We ran HSE06 on Na4AgI5 (R-3m) and found that its cell parameter a is 4.539 Å, its lattice parameter c is 55.54 Å, its calculated density is 4.195 g cm⁻³ and its nearest-neighbor distance averaged over all atoms is 3.195 Å.

When Ca3Cu2O5 (Immm) ((010) biaxial strain, ε = +0.5%) is calculated with r2SCAN, the cell parameter a is 3.237 Å, the unit-cell edge length b is 3.798 Å, the lattice parameter c is 19.95 Å, the calculated density is 4.431 g cm⁻³, the nearest-neighbor distance averaged over all atoms is 2.060 Å and the shortest O–neighbor distance in the first coordination shell is 1.899 Å.

We ran r2SCAN on TiVIr6 (P-6m2) and found that its cell parameter a is 5.446 Å, its lattice parameter c is 4.374 Å, its calculated density is 18.51 g cm⁻³, its nearest-neighbor distance averaged over all atoms is 2.691 Å, its shortest V–neighbor distance in the first coordination shell is 2.688 Å and its maximum first-shell V–neighbour separation r_max is 2.723 Å.

When MnGaAl3 (Imma) ((001) biaxial strain, ε = -0.75%) is calculated with PBEsol, the cell parameter a is 4.848 Å, the unit-cell edge length b is 9.567 Å, the lattice parameter c is 6.460 Å, the calculated density is 4.558 g cm⁻³, the nearest-neighbor distance averaged over all atoms is 2.428 Å and the shortest Al–neighbor distance in the first coordination shell is 2.424 Å.

We ran r2SCAN on CaBi2NbO6 (R3) and found that its cell parameter a is 6.022 Å, its lattice parameter c is 13.77 Å, its calculated density is 7.454 g cm⁻³ and its nearest-neighbor distance averaged over all atoms is 2.121 Å.

We ran HSE06 on Cu4In2Al2S6TeSe (P1) (external pressure of 0.5 GPa) and found that its cell parameter a is 6.746 Å, its unit-cell edge length b is 6.809 Å, its lattice parameter c is 7.854 Å, its calculated density is 4.559 g cm⁻³, its nearest-neighbor distance averaged over all atoms is 2.338 Å and its shortest S–neighbor distance in the first coordination shell is 2.265 Å.

When Mg2SbAs3 (Cmc21) is calculated with HSE06, the cell parameter a is 12.87 Å, the unit-cell edge length b is 7.382 Å, the lattice parameter c is 6.953 Å, the calculated density is 3.974 g cm⁻³, the nearest-neighbor distance averaged over all atoms is 2.576 Å and the shortest Sb–neighbor distance in the first coordination shell is 2.541 Å.

We ran r2SCAN on Tl2CuCl2Br2 (I4/mmm) ((110) biaxial strain, ε = +1%) and found that its cell parameter a is 4.870 Å, its lattice parameter c is 16.43 Å, its calculated density is 5.995 g cm⁻³, its nearest-neighbor distance averaged over all atoms is 2.732 Å, its shortest Cu–neighbor distance in the first coordination shell is 2.435 Å and its maximum first-shell Cu–neighbour separation r_max is 2.582 Å.

We ran r2SCAN+D3(BJ) on Bi3Se4 (R-3m) and found that its cell parameter a is 4.321 Å, its lattice parameter c is 37.76 Å, its calculated density is 7.692 g cm⁻³, its nearest-neighbor distance averaged over all atoms is 2.903 Å, its shortest Se–neighbor distance in the first coordination shell is 2.850 Å and its maximum first-shell Se–neighbour separation r_max is 3.170 Å. As measured, it has a = 4.23, c = 40.4 Å (powder XRD).

We ran r2SCAN on HgCdSTe (R3m) (+2% biaxial strain in the (0001) plane) and found that its cell parameter a is 4.510 Å, its lattice parameter c is 21.28 Å, its calculated density is 6.279 g cm⁻³, its nearest-neighbor distance averaged over all atoms is 2.642 Å, its shortest Hg–neighbor distance in the first coordination shell is 2.695 Å and its maximum first-shell Hg–neighbour separation r_max is 2.826 Å.

When Mn2NiMoO6 (R3) (external pressure of 2 GPa) is calculated with r2SCAN (remark: doubtful), the cell parameter a is 5.029 Å, the lattice parameter c is 14.00 Å, the calculated density is 5.859 g cm⁻³, the nearest-neighbor distance averaged over all atoms is 1.957 Å, the shortest O–neighbor distance in the first coordination shell is 1.906 Å and the maximum first-shell O–neighbour separation r_max is 2.179 Å.

We ran HSE06+D3 on ZrTiSe2S2 (P2/m) ((100) biaxial strain, ε = +0.75%) and found that its cell parameter a is 6.087 Å, its unit-cell edge length b is 3.626 Å, its lattice parameter c is 6.267 Å, its calculated density is 4.338 g cm⁻³, its nearest-neighbor distance averaged over all atoms is 2.497 Å and its shortest Se–neighbor distance in the first coordination shell is 2.564 Å.

We ran r2SCAN on SiCoGe (Pnma) (-1% uniaxial strain along [010]) and found that its cell parameter a is 7.083 Å, its unit-cell edge length b is 3.737 Å, its lattice parameter c is 6.326 Å, its calculated density is 6.333 g cm⁻³, its nearest-neighbor distance averaged over all atoms is 2.303 Å and its shortest Co–neighbor distance in the first coordination shell is 2.252 Å.

We ran r2SCAN on Ti5Ni3Pd3Al (Imm2) (external pressure of 3 GPa) and found that its cell parameter a is 4.115 Å, its unit-cell edge length b is 12.10 Å, its lattice parameter c is 6.741 Å, its calculated density is 7.535 g cm⁻³, its nearest-neighbor distance averaged over all atoms is 2.566 Å and its shortest Al–neighbor distance in the first coordination shell is 2.511 Å.

When C8H4N2 (P21/c) is calculated with HSE06+D3, the cell parameter a is 3.919 Å, the unit-cell edge length b is 6.962 Å, the lattice parameter c is 11.87 Å, the calculated density is 1.331 g cm⁻³, the nearest-neighbor distance averaged over all atoms is 1.147 Å and the β (conventional cell) is 99.37 degrees. When C8H4N2 (P21/c) is measured, a = 3.868, b = 7.08, c = 12.127 Å (single crystal, 293 K, single-crystal diffraction, on the paper's own axes).

We ran r2SCAN on CaAs (P-62m) (+1% uniaxial strain along [0001]) and found that its cell parameter a is 7.857 Å, its lattice parameter c is 5.985 Å, its calculated density is 3.580 g cm⁻³, its nearest-neighbor distance averaged over all atoms is 2.778 Å, its shortest As–neighbor distance in the first coordination shell is 2.503 Å and its maximum first-shell As–neighbour separation r_max is 2.566 Å. Experiment gives unstrained CaAs (P-62m) a = 7.858, c = 5.921 Å (diffraction).

When SnGaF5 (Immm) is calculated with r2SCAN, the cell parameter a is 3.905 Å, the unit-cell edge length b is 6.777 Å, the lattice parameter c is 8.336 Å, the calculated density is 4.266 g cm⁻³ and the nearest-neighbor distance averaged over all atoms is 1.952 Å.

When Ca2Mg3Cu2 (C2/m) is calculated with r2SCAN, the cell parameter a is 10.74 Å, the unit-cell edge length b is 4.251 Å, the lattice parameter c is 7.709 Å, the calculated density is 2.914 g cm⁻³, the nearest-neighbor distance averaged over all atoms is 2.826 Å and the β (conventional cell) is 114.9 degrees.

We ran PBEsol on SmNiRuGe2 (I-4m2) (external pressure of 3 GPa) and found that its cell parameter a is 3.990 Å, its lattice parameter c is 10.43 Å, its calculated density is 9.107 g cm⁻³, its nearest-neighbor distance averaged over all atoms is 2.527 Å, its shortest Sm–neighbor distance in the first coordination shell is 3.110 Å and its maximum first-shell Sm–neighbour separation r_max is 3.283 Å.

When C6H14P4O4Te2 (P-1) ((001) biaxial strain, ε = +2.4%) is calculated with rVV10, the cell parameter a is 6.073 Å, the unit-cell edge length b is 7.786 Å, the lattice parameter c is 9.969 Å, the calculated density is 2.078 g cm⁻³, the nearest-neighbor distance averaged over all atoms is 1.371 Å and the shortest Te–neighbor distance in the first coordination shell is 2.050 Å.

When AlGa2N3 (Cmc21) is calculated with PBEsol, the cell parameter a is 9.471 Å, the unit-cell edge length b is 5.465 Å, the lattice parameter c is 5.127 Å, the calculated density is 5.217 g cm⁻³, the nearest-neighbor distance averaged over all atoms is 1.907 Å and the shortest N–neighbor distance in the first coordination shell is 1.888 Å.

When MnBAsO (Pmc21) is calculated with PBEsol, the cell parameter a is 2.977 Å, the unit-cell edge length b is 8.106 Å, the lattice parameter c is 4.359 Å, the calculated density is 4.947 g cm⁻³ and the nearest-neighbor distance averaged over all atoms is 1.853 Å.

When C22H10Cl4N2 (P-1) is calculated with r2SCAN+D3(BJ), the cell parameter a is 7.199 Å, the unit-cell edge length b is 8.603 Å, the lattice parameter c is 8.775 Å, the calculated density is 1.601 g cm⁻³, the nearest-neighbor distance averaged over all atoms is 1.239 Å and the shortest H–neighbor distance in the first coordination shell is 1.083 Å.

We ran r2SCAN on MgScIr4 (F-43m) (uniaxial [111] strain of +1%) and found that its cell parameter a is 7.347 Å, its calculated density is 14.04 g cm⁻³, its nearest-neighbor distance averaged over all atoms is 2.738 Å, its shortest Ir–neighbor distance in the first coordination shell is 2.584 Å, its maximum first-shell Ir–neighbour separation r_max is 2.613 Å and its average transverse strain is -0.278 %.

We ran PBEsol on MgCo6GaC2 (Fm-3m) (uniaxial [111] strain of +3%) and found that its cell parameter a is 7.441 Å, its calculated density is 7.611 g cm⁻³, its nearest-neighbor distance averaged over all atoms is 2.007 Å, its shortest Co–neighbor distance in the first coordination shell is 1.859 Å, its maximum first-shell Co–neighbour separation r_max is 1.862 Å and its average transverse strain is -0.901 %.

We ran HSE06+D3 on WS2 (P-6m2) (external pressure of 2 GPa) and found that its cell parameter a is 3.127 Å, its lattice parameter c is 18.71 Å, its calculated density is 7.793 g cm⁻³, its nearest-neighbor distance averaged over all atoms is 2.385 Å, its shortest W–neighbor distance in the first coordination shell is 2.385 Å and its maximum first-shell W–neighbour separation r_max is 2.385 Å. When WS2 (tungstenite, hexagonal, P63/mmc) at ambient pressure is measured, the density is 7.5 g/cm³ (283 K).

When Nb3Ge2 (P4/mbm) is calculated with r2SCAN, the cell parameter a is 6.848 Å, the lattice parameter c is 3.562 Å, the calculated density is 8.429 g cm⁻³ and the nearest-neighbor distance averaged over all atoms is 2.613 Å.

When ZrTi6Sn4 (R-3m) ((0001) biaxial strain, ε = -1%) is calculated with r2SCAN, the cell parameter a is 5.648 Å, the lattice parameter c is 22.67 Å, the calculated density is 6.786 g cm⁻³, the nearest-neighbor distance averaged over all atoms is 2.808 Å, the shortest Ti–neighbor distance in the first coordination shell is 2.761 Å and the maximum first-shell Ti–neighbour separation r_max is 3.183 Å.

We ran PBEsol on Sn2Cd3S3Se2 (R3m) and found that its cell parameter a is 4.206 Å, its lattice parameter c is 56.87 Å, its calculated density is 4.739 g cm⁻³ and its nearest-neighbor distance averaged over all atoms is 2.629 Å.

We ran r2SCAN on CeCoGeH (P4/nmm) ((110) biaxial strain, ε = -0.8%) and found that its cell parameter a is 3.963 Å, its lattice parameter c is 7.366 Å, its calculated density is 7.830 g cm⁻³, its nearest-neighbor distance averaged over all atoms is 2.358 Å, its shortest Co–neighbor distance in the first coordination shell is 2.346 Å and its maximum first-shell Co–neighbour separation r_max is 2.346 Å. Measurements on unstrained CeCoGeH (P4/nmm) find a = 4.04, c = 7.735 Å.

We ran PBEsol on Cd4La3GdPd8 (R-3m) and found that its cell parameter a is 9.228 Å, its lattice parameter c is 13.60 Å, its calculated density is 9.313 g cm⁻³ and its nearest-neighbor distance averaged over all atoms is 2.790 Å.

We ran r2SCAN on ordered InP0.25Sb0.75 (R3m) and found that its cell parameter a is 4.523 Å, its lattice parameter c is 44.38 Å, its calculated density is 5.421 g cm⁻³ and its nearest-neighbor distance averaged over all atoms is 2.729 Å.